Calculated properties

1. WSiGe [Pmmn]: revPBE DOS within ~0.4 eV of E_F 0.212 states/eV per atom
2. 2H-WTe2 [P6_3/mmc, #194], 2D sheet, thickness of 4 layers: revPBE hole effective mass (harmonic mean over directions) 0.413 m0
3. GaIn5P6 [Pm, #6]: HSE06@PBE calculated energy band gap 1.5 eV
4. MnPtSb [F-43m], As substituting for Sb, 1 in 8: DFT-PBEsol a-axis length 6.113 Å, mean dopant–neighbour distance over the 4 closest atoms 2.571 Å, volume change per atom -1.354 %
5. NiAgCu2 [P21/m], (010) surface, 5.3 Å film: r2SCAN+rVV10 (remark: doubtful: it includes the strain energy of another functional's geometry) surface energy σ 1.8 J m-2
6. LaNi2Ge2 [I4/mmm], (100) surface, 6.2 Å film: DFT-PBEsol DOS within ~0.2 eV of E_F 0.703 states/eV per atom
7. Sc2InAlO6 [Cm, #8]: DFT-PBE hole effective mass (harmonic mean over directions) 2.090 m0
8. Al7InSr2 [C2, #5]: PBEsol+D3(BJ) calculated occupied-unoccupied gap 0.000 eV
9. stishovite (SiO2) [P42/mnm], (001) surface, 6.7 Å film: HSE06@PBE calculated energy band gap 4.4 eV; vs experiment: bulk SiO2 (P42/mnm): optical gap = 8.75 eV (single crystal, 290 K, optical absorption threshold)
10. Ga2O3, thin film exposing the (100) face, with a thickness of about 12 Å: RPBE EA 4.8 eV
11. Ge7C [P-43m, #215]: DFT (LDA) calculated energy band gap 0.0 eV
12. R8 Si [R-3, #148], neutral vacancy (site 1 of 2), pure-element reservoirs, 32-atom supercell: MACE-MPA-0 (machine-learned potential) formation energy 0.9 eV
13. (0 0 1) SeS surface [P4/mmm, #123], thickness t = 11.0 Å: DFT (r2SCAN) WF 5.4 eV
14. CrO3 [Ama2, #40], phosphorus substituting for oxygen (site 3 of 3), biaxial ε_∥ = -1.2% on (001), 16.7% P: rVV10 (remark: doubtful) highest spin moment of any atom 1.913 μB
15. NbTaLi2O6 [R3, #146], neutral niobium monovacancy, supercell size: 40 atoms: DFT-PBE average outward displacement of the defect's nearest neighbors 0.322 Å, maximum host-atom displacement 0.601 Å
16. Ti4Si3Ge [Fmmm, #69], neutral titanium monovacancy (site 2 of 2), pure-element reservoirs, 32-atom supercell: PET-OMat-S (machine-learned potential) formation energy 1.6 eV